DFT results

DFT (PBE) run on CNY₂ in R3̄m, no. 166 finished: volume = 16 Å³ per atom
DFT (PBE) run on ordered GeS₀.₅Se₀.₅ in R3̄m, no. 166 finished: volume = 21 Å³ per atom
rVV10 run on BrReSb in P6̄m2, no. 187 finished: volume = 23 Å³ per atom
DFT-LDA run on AlC₂Ta₃ MAX phase, +1.5% uniaxial strain along [0001] finished: volume = 13 Å³ per atom [measured: unstrained AlC2Ta3 (P63/mmc): volume 13.32 Å³/atom (293 K, diffraction)]
TPSS run on Sc3AlN4 in R-3m finished: volume = 11 Å³ per atom
PET-OMat-S+D3(BJ) (machine-learned potential) run on AgLiTa2O6 in Cmmm, at 12 GPa finished: volume = 11 Å³ per atom
DFT (PBE) run on CaZn2Te3 in P3m1, at 2 GPa finished: volume = 32 Å³ per atom
PET-OMat-S (machine-learned potential) run on ordered MnSe₀.₅Te₀.₅ in P3m1, no. 156 (remark: not the ground state) finished: volume = 29 Å³ per atom
DFT (PBEsol) run on InWN2 in P63/mmc finished: volume = 12 Å³ per atom
PBE+D3(BJ) run on SnGeSe4 in P-3m1, +1% biaxial strain in the (0001) plane finished: volume = 24 Å³ per atom
DFT-LDA run on In3GaSbAs3 in Pmm2 finished: volume = 28 Å³ per atom
PET-MAD-S 1.6 (machine-learned potential) run on ordered Hf₀.₇₅Ti₀.₂₅O₂ in P4/mmm, no. 123 finished: volume = 10 Å³ per atom
DFT (PBEsol) run on Ti3O5 in C2/m, -0.5% biaxial strain in the (100) plane finished: volume = 11 Å³ per atom [measured: unstrained Ti3O5 (C2/m): volume 10.93 Å³/atom (diffraction)]
rSCAN run on ordered Sn₀.₅Ge₀.₅Te in Cm, no. 8 finished: volume = 31 Å³ per atom
PET-OMAD-S (machine-learned potential) run on AgCu₂Sn in Pmn2₁, no. 31, -0.5% biaxial strain in the (001) plane finished: volume = 15 Å³ per atom
WC run on rocksalt PbTe finished: volume = 33 Å³ per atom [measured: volume 33.61 Å³/atom (298 K, diffraction)]
PET-OMat-S (machine-learned potential) run on beta-HGaO2 in Pmn21, +2% biaxial strain in the (001) plane finished: volume = 9 Å³ per atom [measured: unstrained HGaO2 (Pnma): volume 8.22 Å³/atom (293 K, diffraction)]
PBE+D3(BJ) run on MgS in F-43m, -0.75% uniaxial strain along [111] finished: volume = 22 Å³ per atom [measured: unstrained MgS (Fm-3m): volume 17.61 Å³/atom (diffraction)]
DFT (r2SCAN) run on As₃CdCsO₆ in R3, no. 146 finished: volume = 20 Å³ per atom
PBE+D3(BJ) run on CdI2-type O₂Pt, +1.2% biaxial strain in the (0001) plane finished: volume = 12 Å³ per atom
PET-OMat-S (machine-learned potential) run on CuAu-ordered GaAlAs2 in P-4m2 finished: volume = 24 Å³ per atom
DFT (PBEsol) run on rhombohedral BaO₃Ti finished: volume = 13 Å³ per atom [measured: volume 12.83 Å³/atom (diffraction)]
PET-MAD-S 1.6 (machine-learned potential) run on ScPb2PS6 in Fm-3m finished: volume = 21 Å³ per atom
DFT (PBE) run on B3 AlP, +1.5% biaxial strain in the (001) plane finished: volume = 21 Å³ per atom
GFN1-xTB (tight binding) run on Ag3CuCl4 in R-3m finished: volume = 20 Å³ per atom
PET-OMat-S (machine-learned potential) run on N₅TaW₄ in R3̄m, no. 166, at 8 GPa finished: volume = 10 Å³ per atom
DFT (PBEsol) run on CdP₂Sn in R3m, no. 160 finished: volume = 25 Å³ per atom
DFT-LDA run on SbNiS3 in C2/m, at 4.5 GPa finished: volume = 17 Å³ per atom
DFT (PBE) run on C₂Mo₃N₂Nb in P3m1, no. 156, +1.2% biaxial strain in the (0001) plane finished: volume = 11 Å³ per atom
DFT (PBEsol) run on Zn2SSe in P3m1, +1.2% biaxial strain in the (0001) plane finished: volume = 21 Å³ per atom
SCAN run on ordered Al₀.₇₅Ga₀.₂₅N in Pm3̄m, no. 221 finished: volume = 9 Å³ per atom
r²SCAN+rVV10 run on MoCl6 in Im-3m finished: volume = 34 Å³ per atom